First-principles data

Na2TiF6 in P-31m
functional: DFT-HSE06
theoretical widest gap near the Fermi level: 7.264 eV
theoretical gap between filled and empty levels: 7.264 eV

AgCu2BiF8 in I422
functional: DFT-HSE06
remark: doubtful
theoretical widest gap near the Fermi level: 3.661 eV

La₂Cs₂SSe₃ in P3m1, #156
functional: Hartree-Fock
theoretical widest gap near the Fermi level: 8.737 eV
theoretical gap between filled and empty levels: 8.737 eV

Zn₂NI in Pnma, #62, point defect Te_I, 1/8 substitution
functional: evGW0@r2SCAN
theoretical widest gap near the Fermi level: 1.416 eV
theoretical gap between filled and empty levels: 1.416 eV

ordered Cd₀.₇₅Zn₀.₂₅S in Pm, #6, point defect V_S⁰ (site 6 of 8), calculated in a cell of 32 atoms
functional: HLE16
theoretical widest gap near the Fermi level: 2.186 eV
theoretical gap between filled and empty levels: 2.186 eV

MgB₇ (magnesium heptaboride) in C2/m, #12, point defect Sn_Mg (12-fold site), 1/8 substitution
functional: DFT-HSE06
theoretical widest gap near the Fermi level: 1.315 eV
theoretical gap between filled and empty levels: 0.000 eV
experiment: undoped MgB7 (Imma): band gap = 1.9 eV (single crystal, UV-vis spectroscopy)

ordered Sn₀.₀₆₂₅Si₀.₄₃₇₅Ge₀.₅ in Amm2, #38, point defect Sn_Si⁰ (site 2 of 4), calculated in a cell of 32 atoms
functional: evGW0@r2SCAN
theoretical widest gap near the Fermi level: 0.694 eV
theoretical gap between filled and empty levels: 0.694 eV

MnRbFrF₅ in Pmmm, #47, point defect Co_Mn, 1/4 substitution
functional: DFT-HSE06
theoretical widest gap near the Fermi level: 2.825 eV
theoretical gap between filled and empty levels: 2.825 eV
net spin moment of the cell: 0.000 μB
largest spin moment on one atom: 3.467 μB

Al₅InP₆ in C222, #21
functional: DFT-r2SCAN
theoretical widest gap near the Fermi level: 1.941 eV
theoretical gap between filled and empty levels: 1.941 eV

Zn₂CuP₂O₈ in P-1, #2, point defect Hg_Zn, 1/4 substitution
functional: DFT-HSE06
remark: doubtful
theoretical widest gap near the Fermi level: 3.633 eV

MoWBa₂O₈ in I-4, #82
functional: DFT-PBEsol
theoretical widest gap near the Fermi level: 4.148 eV
theoretical gap between filled and empty levels: 4.148 eV

wurtzite silicon carbide
functional: TM
theoretical widest gap near the Fermi level: 2.166 eV
theoretical gap between filled and empty levels: 2.166 eV
experiment: band gap = 3.2 eV (2H)